Calculated properties

MACE-MPA-0 (machine-learned potential) run on lithium fluoride (LiF) (Fm-3m, cubic), substitutional sodium impurity at the lithium site, 1 in 16 finished: energy of substitution = 0.9 eV
DFT-PBE run on Ni-Sn compound Ni3Sn4 (C2/m, monoclinic), (001) surface, 5.0 Å film finished: vacuum work function = 4.1 eV
r2SCANh run on alpha-Si3N4 (P31c) finished: calculated largest energy gap near the Fermi level = 6.133 eV, calculated HOMO-LUMO gap = 6.133 eV [observed: optical gap = 5.6 eV (powder, diffuse reflectance edge)]
PBE+D3(BJ) run on tungsten molybdenum telluride WMoTe4 (Pmn21, orthorhombic) finished: E_f = -0.2 eV atom⁻¹
DFT-PBE run on RuB2-type osmium diboride(100) surface, 4.3 Å film (remark: doubtful: it includes the strain energy of another functional's geometry) finished: E_surf = 2.8 J/m²
DFT-PBEsol run on SnSiGeC (Imm2) finished: density of electronic states g(E) within roughly 0.4 eV on either side of the Fermi level = 0.326 states/eV per atom
HSE06@PBE run on zinc-blende gallium monophosphide (F-43m, cubic) finished: calculated bandgap energy = 2.2 eV [observed: band gap = 2.26 eV (300 K)]
r2SCAN+rVV10 run on ZrSi5N8 (I-4, tetragonal) finished: calculated largest energy gap near the Fermi level = 3.883 eV, calculated HOMO-LUMO gap = 3.883 eV
DFT-PBEsol run on Ge7Si5 (P1), As substituting for Ge (next to 3 Ge and 1 Si), 1 in 21 finished: energy of substitution = 0.6 eV
DFT-PBEsol run on Li-Ir compound LiIr (P-6m2, hexagonal), (11-20) surface, 7.9 Å film finished: E_surf = 2.1 J/m²
DFT (LDA) run on titanium molybdenum tungsten selenide Ti3Mo2WSe12 (P-62m, hexagonal) (remark: doubtful: the average over energy may be far from the value at the Fermi level itself, and can even change the other way) finished: density of electronic states g(E) within roughly 0.4 eV on either side of the Fermi level = 0.293 states/eV per atom
r2SCAN+D3(BJ) run on Mo3WS6Se2 (Cm, monoclinic), neutral molybdenum vacancy defect (site 1 of 3), 24-atom cell finished: mean outward displacement of first-shell atoms from the defect site = 0.026 Å, largest displacement of a host atom = 0.462 Å
GW (G0W0@PBE) run on barium aluminum tantalate (Ba2AlTaO6) (Fm-3m, cubic) finished: calculated bandgap energy = 5.2 eV
DFT-r2SCAN run on Al-Cu compound AlCu (P-6m2, hexagonal), (11-20) surface, 11.0 Å film finished: vacuum work function = 4.1 eV
DFT-HSE06 run on ZrSiC2 (P3m1, trigonal) finished: calculated largest energy gap near the Fermi level = 1.527 eV, calculated HOMO-LUMO gap = 1.527 eV
vdW-DF-cx run on Co3Ti3Ge2Si (P3, trigonal), neutral cobalt-on-germanium antisite defect (next to 3 Co and 6 Ti), 27-atom cell (remark: doubtful: the average over energy may be far from the value at the Fermi level itself, and can even change the other way) finished: density of electronic states g(E) within roughly 0.4 eV on either side of the Fermi level = 0.793 states/eV per atom
PBEsol+D3(BJ) run on MgNSe3 (R-3, rhombohedral) (remark: doubtful: it includes the strain energy of another functional's geometry) finished: E_f = -0.1 eV atom⁻¹
DFT-PBE run on LaSiGeTaO8(100) surface (I-4m2, tetragonal), 6.9 Å film (remark: doubtful: it includes the strain energy of another functional's geometry) finished: E_surf = 0.5 J/m²
MEAM (force field) run on CsCl-type nickel monoaluminide(110) surface, 6.1 Å film finished: E_surf = 1.7 J/m²
DFT (LDA) run on CuPt-ordered Ga2PAs(11-20) surface (R3m, rhombohedral), 7.8 Å film finished: calculated lowest direct band-gap energy E_dir = 1.556 eV [observed: GaP0.5As0.5 (alloy, F-43m): smallest direct gap = 2.04 eV (polycrystal, 1e+17 carriers per cm³, 300 K, electroreflectance)]
DFT-r2SCAN run on Sr2RuSnO6 (I4/m), Al substituting for Sn, 1 in 4 finished: density of electronic states g(E) within roughly 0.4 eV on either side of the Fermi level = 0.213 states/eV per atom, spin polarization around the Fermi energy = -98.34 %, total spin moment per cell = 9 μB, maximum atom-resolved spin moment = 1.305 μB
PET-MAD-S 1.6 (machine-learned potential) run on magnesium cadmium oxide Mg3CdO4 (Pm-3m, cubic) finished: G_VRH = 94.46 GPa, isotropic Young's modulus in the Voigt–Reuss–Hill (VRH) scheme = 235.4 GPa, CdO–MgO mixing energy (Fm-3m endmembers as reference) = 129.7 meV per atom, isotropic Poisson ratio (VRH) = 0.246, longitudinal sound velocity vl (polycrystalline) = 7.565 km s⁻¹, vt (polycrystal) = 4.391 km s⁻¹
DFT-r2SCAN run on sodium lutetium sulfide (NaLuS2) (R-3m, rhombohedral), substitutional arsenic impurity at the sulfur site, 1 in 14 finished: calculated largest energy gap near the Fermi level = 1.594 eV, calculated HOMO-LUMO gap = 0.269 eV
DFT-PBEsol run on Hf2SiAs3 (P-4m2, tetragonal), substitutional zirconium impurity at the hafnium site, 12.5% Zr finished: density of electronic states g(E) within roughly 0.4 eV on either side of the Fermi level = 0.291 states/eV per atom
DFT-PBE run on NbVCN (R3m, rhombohedral) finished: a = 3.059 Å, cell parameter along the c axis = 14.91 Å
DFT-PBE run on ZrHfCN(11-20) surface (R3m, rhombohedral), 6.5 Å film (remark: doubtful: it includes the strain energy of another functional's geometry) finished: E_surf = 3.1 J/m²
DFT-r2SCAN run on Zn2TeSe (P-4m2) finished: ⟨ε∞⟩ = 7.199
DFT-PBE run on Zn5S3Se2(11-20) surface (R3m, rhombohedral), 3.9 Å film finished: E_surf = 0.3 J/m²
DFT (LDA) run on monoclinic AlGaO3(001) surface, 16.5 Å film finished: IP = 7.1 eV
DFT (LDA) run on SnZn2GeN4 (Pc, monoclinic), substitutional antimony impurity at the germanium site, 1 in 4 (remark: doubtful: it includes the strain energy of another functional's geometry) finished: energy of substitution = 2.6 eV
DFT-PBEsol run on lead tin selenide PbSn2Se3 (P-3m1, trigonal) finished: a = 4.230 Å, cell parameter along the c axis = 10.39 Å, mass density = 7.028 g/cm3, nearest-neighbor distance averaged over all atoms = 2.982 Å, shortest interatomic distance d_min = 2.970 Å
DFT-PBE run on nickel palladium platinum germanide NiPdPt4Ge3 (Pm, monoclinic) finished: mean Pd–neighbor distance (11 nearest neighbors) = 2.825 Å, mean Ni–neighbor distance (11 nearest neighbors) = 2.791 Å